Computed values

PBE run on MgZnTe2 (space group R3m), (11-20) surface, 8.8 Å film finished: EA = 3.34 eV
PBE run on In2CS (space group P3m1), (11-20) surface plane, 7.6 Å thick film finished: EA = 4.39 eV
r²SCAN+rVV10 run on TiPtSe3Te (space group Pm), sheet, 2 layers (remark: doubtful) finished: EA = 5.02 eV
PBEsol run on In3NAs2 (space group Imm2), (100) surface, 4.0 Å film finished: EA = 3.73 eV
PBE+D3(BJ) run on MgGeN2 (space group P3m1), (11-20) surface plane, 4.9 Å thick film finished: EA = 4.28 eV
PBEsol run on CaF2 (space group Fm-3m), (111) surface, 15.7 Å film finished: EA = 1.26 eV
rev-vdW-DF2 run on GeBi2Te4 (space group R-3m), sheet, 1 layer finished: EA = 4.36 eV
PBE0@PBE run on α-GeS, 2D sheet, 3 layers thick finished: EA = 2.98 eV; vs expt.: GeS (Pnma): electron affinity 4.11 eV (photoemission ionisation energy minus band gap)
PBEsol run on GaAl5N6 (space group P31m), (10-10) surface plane, 14.1 Å thick film finished: EA = 2.94 eV
PBE+D3(BJ) run on BiSbTe3 (space group C2/m), 2D sheet, 2 layers thick finished: EA = 4.35 eV
r²SCAN+rVV10 run on NiBr2 (space group R-3m), sheet, 1 layer finished: EA = 4.79 eV
PBEsol run on ScInCu2O4 (space group P-3m1), (11-20) surface plane, 8.1 Å thick film finished: EA = 3.85 eV
HSE06@PBE run on ordered Cd0.5Zn0.5Te (space group R3m), (11-20) surface plane, 6.8 Å thick film finished: EA = 3.49 eV
PBEsol run on wurtzite ZnS (space group P63mc), (11-20) surface plane, 7.6 Å thick film finished: EA = 3.47 eV; vs expt.: ZnS (zincblende, F-43m): electron affinity 3.9 eV
PBEsol run on AlIn2Ga3As6 (space group P31m), (10-10) surface, 6.1 Å film finished: EA = 4.44 eV
PBE run on ordered In0.5Ga0.5Sb (space group P3m1), (11-20) surface plane, 4.5 Å thick film finished: EA = 3.54 eV
HSE06@PBE run on α-ZrNBr, 2D sheet, 2 layers thick finished: EA = 3.91 eV
rev-vdW-DF2 run on Bi2S3 (space group R-3m), 2D sheet, 1-layer-thick film finished: EA = 5.47 eV
PBEsol run on TaAlO4 (space group C2/c), (010) surface plane, 10.0 Å thick film finished: EA = 3.86 eV
PBE+D3(BJ) run on beta-Sn3N4, (0001) surface plane, 5.2 Å thick film finished: EA = 5.55 eV
PBEsol run on wolframite InTaO4 (space group P2/c), (010) surface, 11.6 Å film finished: EA = 3.91 eV
revPBE run on α-PbO (space group P4/nmm), 2D sheet, 1-layer-thick film finished: EA = 1.84 eV
PBE run on ordered Cd0.5Zn0.5S (space group R3m), (11-20) surface plane, 9.9 Å thick film finished: EA = 4.04 eV
LDA run on HfS2, S_Hf^× center in a sheet, 36-atom supercell (remark: doubtful) finished: EA = 5.22 eV